First-principles data

[r²SCAN] ZrWO4 (Pc): mean distance from Zr to its 7 nearest neighbours = 2.154 Å, mean distance from W to its 7 nearest neighbours = 2.076 Å
[HSE06] Mg2CoPtCu4 (I4/mmm) (remark: not the ground state): volume = 13.8 Å³ per atom
[TM] cubic perovskite strontium ferrate(IV), uniaxial strain ∥ [001]: +3%: magnetic moment = 0.70 μB per atom; vs measured: unstrained SrFeO3 (Pm-3m): saturation moment per atom 0.7 μB (in a saturating field, 4 K, pulsed-field magnetization along [111])
[TASK] MgCdSeTe (Cc): hole mass (harmonic mean over directions) = 0.534 m_e